Simulation summary

formula & space group & system & functional & result & lab value \\
\hline
WMoS4 & P-6 & - & hybrid DFT (HSE06) & theoretical direct gap Eg^dir 1.85 eV & Mo0.5W0.5S2 (alloy, 2H, P63/mmc): smallest direct gap = 1.94 eV (80 K, reflectance spectroscopy) \\
AuZn2InSb8 & P2_1 & temperature: 600, bands: hse06, carriers: holes, doping: 19 & AMSET without the carriers' screening of phonons (r2SCAN's bands fitted to HSE06's, with spin-orbit coupling) & hole POP scattering rate at 600 K (undoped crystal) 14.3 per ps; p-type Seebeck coefficient S (10¹⁹ cm⁻³, 600 K, AMSET) 315 uV/K & - \\
Ba2TaO4 & I4/mmm & - & hybrid DFT (HSE06) & theoretical electronic band gap 0.00 eV & - \\
zircon ScVO4 & - & - & r2SCAN+rVV10 & heat of formation -3.18 eV atom⁻¹ & - \\
Li3GeSb3Te7 & R3m & - & DFT (r2SCAN) & magnetization M 0.00 μ_B/atom & - \\
Lu4HfTi3O14 & Cc & - & r2SCAN+U & mean atomic volume 11.9 Å³ per atom & - \\
InO & I4/mmm & start: r²SCAN & G0W0@r2SCAN & minimum direct G0W0 band gap (r2SCAN starting point) 1.91 eV; difference between the direct and fundamental band gaps (G0W0 from r2SCAN) 0.00 eV & - \\
Ba3TeO6 & P-1 & - & an optimally tuned hybrid with spin-orbit coupling & theoretical electronic band gap 5.89 eV & - \\